Calculated properties

## zinc-blende GeC
LDA results
volume: 11.6 Å³ per atom

## GaLiSe2 (I-42d)
PBEsol results
volume: 23.0 Å³ per atom
experiment: GaLiSe2 (Pna21): volume 22.98 Å³/atom (diffraction)

## rock-salt MgS (Fm-3m)
r²SCAN results
volume: 17.5 Å³ per atom
experiment: volume 17.61 Å³/atom (diffraction)

## Mg2SiO4 (Fd-3m), at 7.5 GPa
PBEsol results
volume: 9.1 Å³ per atom
experiment: Mg2SiO4 (Fd-3m) at ambient pressure: volume 9.36 Å³/atom (diffraction)

## 3C-SiC, +4.5% [111] uniaxial strain
PBEsol results
volume: 10.7 Å³ per atom
experiment: unstrained SiC (F-43m): volume 10.35 Å³/atom (diffraction)

## K8Se3S (Pm-3m)
PET-OMAD-S (machine-learned potential) results
volume: 35.7 Å³ per atom

## cristobalite-type BPO4 (I-4)
MACE-MPA-0 (machine-learned potential) results
volume: 11.1 Å³ per atom
experiment: volume 10.38 Å³/atom (diffraction)

## NiSi3P4 (I-42m), ε_biax = -4.5% in the (001) plane
LDA results
volume: 16.0 Å³ per atom
experiment: unstrained NiSi3P4 (I-42m): volume 17.22 Å³/atom (diffraction)

## PdIn (Pm-3m)
LAK results
volume: 18.8 Å³ per atom

## AlAg2Li (Fm-3m)
PBEsol results
volume: 15.1 Å³ per atom
experiment: volume 15.74 Å³/atom (diffraction)

## Ti2ZrNbN4 (P4/mmm)
r²SCAN results
volume: 10.6 Å³ per atom

## Al2NbTi (I-4m2)
PBEsol results
volume: 16.2 Å³ per atom

## rhombohedral NbLiO3 (R3c)
PBEsol results
volume: 10.5 Å³ per atom
experiment: volume 10.55 Å³/atom (diffraction)

## WSiC2 (P3m1)
r²SCAN results
volume: 11.6 Å³ per atom

## NbTiC2 (P4/mmm)
PBEsol results
volume: 10.5 Å³ per atom

## ZnKP (P63/mmc)
PBEsol results
volume: 23.6 Å³ per atom
experiment: volume 24.48 Å³/atom (diffraction)